First-principles data

1. hexagonal BaPtTe (P6$_3$/mmc, no. 194): DFT (r2SCAN) cell volume per atom 29.2 A^3/atom
2. cubic Li$_2$ZnSi (F$\bar{4}$3m, no. 216), (1 1 0) face, 8.5 Å slab: DFT (r2SCAN) electron work function 3.04 eV
3. monoclinic Pt$_4$Ag (C2/m, no. 12), (1 1 0) face, 7.8 Å slab: vdW-DF-cx (remark: doubtful: it includes the strain energy of another functional's geometry) γ$_{surf}$ 2.36 J/m²
4. C49 TiSi$_2$ (Cmcm, no. 63), (1 1 0) face, 17.0 Å slab: DFT (LDA) electron work function 3.39 eV [experiment: TiSi2 (Fddd): work function 4.53 eV (photoemission in ultrahigh vacuum)]
5. orthorhombic WMo$_2$Ge$_6$ (Immm, no. 71): PET-OMat-S (machine-learned potential) cell volume per atom 15.4 A^3/atom
6. triclinic Sc$_2$ZnVO$_6$ (P1, no. 1): DFT (PBEsol) maximum site-projected spin moment 0.756 μ_B
7. rhombohedral CdZn$_3$Se$_2$Te$_2$ (R3m, no. 160): DFT (PBEsol) cell volume per atom 26.5 A^3/atom
8. triclinic MgPb$_5$S$_2$Se$_4$ (P$\bar{1}$, no. 2), neutral antisite Se on the Pb sublattice (next to 2 S and 4 Se), 36-atom simulation cell, with respect to the elemental phases: MACE-MPA-0 (machine-learned potential) E$_f$ 1.85 eV
9. trigonal TaCrN (P31m, no. 157), S at the N position (site 2 of 2), on 1 of 9 sublattice sites: rev-vdW-DF2 DOS near E$_F$ (about ±0.4 eV) 0.708 states/eV per atom
10. hexagonal Au$_5$Cu (P$\bar{6}$2m, no. 189), neutral missing Cu atom, Cu-rich environment, 36 atoms per supercell: N12 (remark: doubtful: it includes the strain energy of another functional's geometry) E$_f$ 0.85 eV
11. monoclinic Li$_3$ScB$_2$O$_6$ (P2$_1$/c, no. 14), Zn at the B position, on 1 of 8 sublattice sites: DFT (LDA) total spin magnetic moment of the cell 1 μ_B, maximum site-projected spin moment 0.343 μ_B
12. monoclinic CsAuTe$_2$Se (C2/c, no. 15), neutral missing Te atom, 40-atom supercell: DD-RSH-CAM theoretical widest gap in the density of states around E$_F$ 1.520 eV, theoretical energy gap between occupied and unoccupied states 1.520 eV
13. trigonal BaSr$_2$TiAl$_2$O$_9$ (P$\bar{3}$m1, no. 164): OFR2 (remark: doubtful: the average over energy may be far from the value at the Fermi level itself, and can even change the other way) DOS near E$_F$ (about ±0.4 eV) 0.629 states/eV per atom
14. tetragonal NiBi$_4$ (P4/nbm, no. 125): SevenNet-0 (machine-learned potential) elastic tensor component C$_{11}$ 84.18 GPa, elastic tensor component C$_{12}$ 34.87 GPa, elastic tensor component C$_{13}$ 15.94 GPa, elastic tensor component C$_{33}$ 51.80 GPa, elastic tensor component C$_{44}$ -0.05 GPa
15. monoclinic Mg$_3$Cd$_2$HgTe$_6$ (Cm, no. 8), neutral missing Te atom (site 3 of 6), 36-atom simulation cell, with respect to the elemental phases: N12 E$_f$ 1.79 eV
16. Na2FeSe2 (Ibam), neutral Na vacancy, 30-atom cell: hybrid DFT (HSE06) (remark: not the ground state) mean radial shift ⟨Δr⟩ of the defect's first neighbours (negative if inward) 0.054 Å, largest host-atom relaxation distance 0.286 Å
17. tetragonal CuGa$_2$AsSe$_2$ (I$\bar{4}$m2, no. 119), Br at the Se position, on 1 of 10 sublattice sites: MACE-MPA-0 (machine-learned potential) energy of substitution 0.16 eV
18. triclinic Ga$_7$As$_5$Sb$_2$ (P1, no. 1), neutral antisite Ga on the As sublattice (site 3 of 5), 28-atom supercell: hybrid DFT (HSE06) theoretical widest gap in the density of states around E$_F$ 0.608 eV, theoretical energy gap between occupied and unoccupied states 0.000 eV
19. YAuSi, (001) film, ≈12-Å-thick layer, indices in the ordered crystal's lattice basis: DFT (PBEsol) DOS near E$_F$ (about ±0.2 eV) 0.613 states/eV per atom
20. orthorhombic Ni$_6$Co$_3$Cu$_2$Al (Immm, no. 71): BLYP DOS near E$_F$ (about ±0.4 eV) 1.110 states/eV per atom, spin polarization ratio near the Fermi energy -57.91 %, maximum site-projected spin moment 1.642 μ_B
21. Mg2PdAu8 (C2/m), (001) surface, 6.2 Å film: hybrid DFT (HSE06) (remark: doubtful: it includes the strain energy of another functional's geometry) γ$_{surf}$ 1.07 J/m²
22. hexagonal Zr$_6$FeSb$_2$ (P$\bar{6}$2m, no. 189), Ti at the Zr position (13-fold site), dopant: Ti, 8.33%: r2SCAN+SOC DOS near E$_F$ (about ±0.4 eV) 0.905 states/eV per atom
23. monoclinic ZrTi$_4$Ir (C2/m, no. 12), Hf at the Ti position (13-fold site), on 1 of 24 sublattice sites: BEEF-vdW (remark: doubtful: it includes the strain energy of another functional's geometry) energy of substitution 0.33 eV
24. rhombohedral CoCuSn$_6$ (R$\bar{3}$, no. 148): DFT (r2SCAN) (remark: without LO-TO splitting) top zone-centre optical mode 241 cm-1